Ti$_{2}$CoCuSb$_{2}$ (space group R3m, #160), (11$\bar{2}$0)-oriented surface, film thickness 6.3 Å by GGA-PBEsol → mean distance to the closest neighbouring atom 2.478 Å, slab thickness between the outermost nuclei 4.538 Å, smallest interatomic separation 2.350 Å
Au, (110)-oriented film, approximately 13 Å thick, with Pt on the outermost Au sites by GGA-PBEsol → mean distance to the closest neighbouring atom 2.733 Å, vertical distance between the top and bottom atoms 10.98 Å, nearest-neighbour distance from a substitution site to the rest of the slab 2.679 Å
Sn$_{2}$SSe$_{3}$ (space group Pc, #7), free-standing 2D crystal, number of layers: 1 by PET-OMat-S+D3(BJ) (machine-learned potential) → formation energy -0.33 eV/atom
Cu2HfP2 (space group P-3m1), neutral Cu interstitial, 30-atom cell by r²SCAN → mean density of states in a window of roughly ±0.4 eV centred on E$_{F}$ 0.164 states/eV per atom
HfSnO4 (space group P2/c), (001) surface, 5.3 Å film by GGA-PBE → E$_{vac}$ − E$_{VBM}$ 5.93 eV
Ti$_{4}$GaAlC$_{2}$ (space group P$\bar{6}$m2, #187), neutral Ti$_\text{Al}$, 32-atom cell, μ$_{i}$ = μ$_{i}$(pure element) by GGA-PBEsol → energy of formation 1.26 eV
ThFe$_{2}$ (space group Fd$\bar{3}$m, #227) by GGA-PBEsol → mean density of states in a window of roughly ±0.4 eV centred on E$_{F}$ 1.305 states/eV per atom, near-E$_{F}$ spin polarization -47.35 %, max. atomic spin moment m$_{s}$ 1.663 Bohr magnetons
InGa2AlSb3As (space group Cm) by PBE+D3 (remark: doubtful: it includes the strain energy of another functional's geometry) → E$_{mix}$ (ref. InGa$_{2}$AlSb$_{4}$ and InGa$_{2}$AlAs$_{4}$, both Cm) 26.48 meV/atom
Re$_{3}$WS$_{4}$Se$_{4}$ (space group P$\bar{6}$m2, #187) by optB88-vdW (remark: doubtful: it includes the strain energy of another functional's geometry) → E$_{mix}$ (ref. WSSe and ReSSe, both P$\bar{6}$m2) -11.28 meV/atom
Ta2TiC3 (space group P-3m1), (10-10) surface, 8.1 Å film by GGA-PBE → mean density of states in a window of roughly ±0.2 eV centred on E$_{F}$ 0.384 states/eV per atom
Mg6S2Se3Te (space group P3m1), neutral Se vacancy (site 3 of 3), 48-atom cell by r²SCAN → mean radial shift ⟨Δr⟩ of the defect's first neighbours (negative if inward) -0.225 Å, largest displacement magnitude among host-lattice atoms 0.311 Å
antifluorite Li$_{2}$S, (111)-oriented surface, film thickness 13.1 Å by GGA-PBEsol → EA 1.11 eV
MgTa2O6 (space group Amm2) by GGA-PBEsol → volume per atom 17.1 Å^3/atom [measured: MgTa2O6 (P42/mnm): volume = 11.38 Å³/atom (diffraction)]
NiAl (space group R-3m), (10-10) surface, 5.5 Å film by GGA-PBEsol → mean density of states in a window of roughly ±0.2 eV centred on E$_{F}$ 0.733 states/eV per atom
TaMo (space group Cmmm, #65), (100)-oriented surface, film thickness 9.6 Å by GGA-PBEsol → mean density of states in a window of roughly ±0.2 eV centred on E$_{F}$ 1.237 states/eV per atom
rhombohedral Ni$_{3}$C by GGA-PBEsol → formation energy 0.01 eV/atom [measured: Ni3C (hexagonal, R-3c): formation enthalpy = 36 kJ/mol (298 K)]